When rutile SnO2 (P42/mnm) (+3% biaxial strain in the (100) plane) is calculated with PBEsol (remark: without LO-TO splitting), the ω_max(Γ) is 708 cm^-1. Experiment gives unstrained SnO2 (rutile (cassiterite), P42/mnm) a highest zone-centre phonon of 773 cm⁻¹ (Raman).
We ran r2SCAN on MgNa2P4Rb2Zn3 (Fmm2) and found that its CBM effective mass is 0.17 m0.
We ran PET-OMAD-S (machine-learned potential) on AsBi3NbTa3 (Cm) and found that its lowest ω_opt(Γ) (< 0 if imaginary) is 63.92 cm^-1.
When CaNaP (F-43m) is calculated with r2SCAN, the a is 6.762 Å, the ρ is 2.020 g/cm3 and the mean nearest-neighbour distance is 2.928 Å.
When Rb2ThPbS4 (P2/m) is calculated with r²SCAN+SOC, the CBM effective mass is 0.87 m0.
We ran r2SCAN on AgAlTiZn (Pmmm) and found that its lowest ω_opt(Γ) (< 0 if imaginary) is 108.4 cm^-1.
When InO12Sc6Y (R-3) is calculated with rVV10 (remark: doubtful: it includes the strain energy of another functional's geometry), the formation energy per atom is -3.45 eV per atom.
We ran PBEsol+DMFT on CSTi2 (R3m) (constrained to the Hf2CS lattice) and found that its calculated energy band gap is 0.00 eV. In the lab, unstrained CSTi2 (MAX phase, P63/mmc) shows a band gap of 0 eV (a metal, no gap).